Computed values

Compound, Symmetry, Case, Theory, Remark, Result, experiment
orthorhombic InPdTa, No. 63, -, r2SCAN+D3(BJ)-ATM, -, mean atomic volume 18 Å³/atom, -
NaZn2GaO4, I-42m, -, PBEsol+U, -, mean atomic volume 12 Å³/atom, -
monoclinic NiRhHg₃Mg, No. 12, at 12 GPa, BLYP, -, mean atomic volume 19 Å³/atom, -
W5MoN6, P-62m, -, BEEF-vdW, -, mean atomic volume 10 Å³/atom, -
trigonal PtSnZrS₆, No. 156, +1.5% shear strain between [1-100] and [0001], r2SCAN+D3(BJ), -, nearest-neighbor distance averaged over all atoms 2.504 Å; shortest bond length from Pt to its first coordination sphere 2.403 Å; distance from Pt to its farthest first-shell neighbor 2.405 Å, -
cubic AlRuBa₂O₆, No. 225, -, GGA-PBEsol, not the ground state, lowest zone-center optical phonon frequency (negative if imaginary) 136.6 1/cm, -
orthorhombic Tl₃H₂F, No. 71, at 1.5 GPa, r2SCAN+SOC, -, calculated bandgap 0.0 eV, -
rhombohedral Sc₂CS, No. 160, -, SevenNet-0 (machine-learned potential), -, Hill shear modulus 69.71 GPa; aggregate Young's modulus Y (VRH) 173.2 GPa; C11 206.6 GPa; C12 59.73 GPa; C13 52.55 GPa; C33 270.2 GPa, -
hexagonal AgRbSe, No. 194, on the lattice of RbAgS, evGW@r2SCAN, -, calculated lowest direct bandgap 1.105 eV, -
Cr3Si-type PtV₃, -, -, SCAN, -, mean atomic volume 13 Å³/atom, volume 13.95 Å³/atom (diffraction)
orthorhombic VCdCu₂S₂Se₂, No. 42, on the lattice of Cu2CdSnS2Se2, HISS, -, magnetization M 0.1 μ_B/atom, -
tetragonal GaLa₄Mg, No. 123, -, GGA-PBEsol, -, "ħω_p,ab 4.149 eV; ω_p ∥ c 2.231 eV; orientation-averaged ρλ product 13.85 10⁻¹⁶ Ω m²; resistivity–mean free path product in the basal plane 10.75 10⁻¹⁶ Ω m²; ρ_0 × λ (∥ c) 32.78 10⁻¹⁶ Ω m²", -
trigonal Ag₂PtPd₃S₆, No. 164, at 4 GPa, r2SCAN meta-GGA, -, mean atomic volume 18 Å³/atom, -
Sc3S4, I4/mmm, +0.8% biaxial strain in the (100) plane, r2SCAN meta-GGA, -, DOS near E_F (about ±0.2 eV) 0.279 states/eV per atom; strain energy 1.743 meV atom⁻¹; direction-averaged in-plane stress σ_ip (positive for tension) 1.703 GPa, -
orthorhombic Zr₂CaTeO₈, No. 65, -3% biaxial strain in the (001) plane, SevenNet-l3i5+D3(BJ) (machine-learned potential), without LO-TO splitting, top zone-centre optical mode 837 1/cm, -
tetragonal AgCo₂Hf, No. 123, -, r2SCAN+rVV10, -, magnetization M 0.2 μ_B/atom, -